First-principles data

Ga8Mn4Li (I4/mmm, No. 139) / r2SCAN (remark: the magnetic order is undecided) / largest atomic moment: 2.77 μB / magnetisation: 0.61 T / size of the spin polarisation at Fermi level: 17 % / lead of parallel spins over the best other order: 1 meV per magnetic atom
elpasolite GaKRb2F6 / HSE06 / calculated least direct gap: 8.45 eV
KRbO (P4/nmm, No. 129) / DD-r2SCANH with spin-orbit coupling / excess of the least direct gap over the band gap by DD-r2SCANH: 0.00 eV
RuTiP (Pnma, No. 62) / r2SCAN / bulk modulus: 232 GPa
MnLi2Cl4 (C2/m, No. 12) / r2SCAN / density: 2.51 g/cm³ / energy above competing phases: 30 meV/atom / cohesive energy: 3.50 eV/atom
MnAlO5P (C2/m, No. 12) / r2SCAN / density: 3.34 g/cm³ / cohesive energy: 5.67 eV/atom
Cr2Ba3O8 (R-3m, No. 166) / r2SCAN / volume: 15.7 Å³/atom; vs experiment: volume = 15.68 Å³/atom (296 K, diffraction)
Ca3Ge (Pnma, No. 62) / r2SCAN / energy of formation: -0.47 eV/atom
AlCuTi (Cmcm, No. 63) / r2SCAN / shear modulus: 88 GPa / Young's modulus: 217 GPa
HgCuO2 (I41/a, No. 88) / r2SCAN / largest atomic moment: 0.59 μB / magnetisation: 0.00 T / lead of parallel spins over the best other order: -34 meV per magnetic atom
CrBr2 (C2/m, No. 12), double counting: following, kelvin: 600 / PBEsol+DMFT at 600 K, paramagnetic / gap of the paramagnet by DMFT: 1.6 eV / paramagnet's largest lasting local moment along one axis by DMFT: 4.0 μB / largest instantaneous local moment along one axis by DMFT: 4.06 μB
Fe4Na3O8 (P-4, No. 81) / r2SCAN+U / energy of formation: -1.63 eV/atom
Li2MgC2O6 (P-1, No. 2) / PBE0 / calculated least direct gap: 8.45 eV / density: 2.53 g/cm³ / energy above competing phases: 15 meV/atom
OsBaRb2O6 (Fm-3m, No. 225) / r2SCAN / volume: 17.6 Å³/atom
FeNbMo2Se8 (Pmm2) / r2SCAN+rVV10 (remark: the magnetic order is undecided) / net moment: 0.08 μB/atom
TiCe3Sb5 (P63/mcm, No. 193) / r2SCAN / density: 7.34 g/cm³ / energy above competing phases: -14 meV/atom / cohesive energy: 4.35 eV/atom / states at Fermi level: 0.52 per eV per atom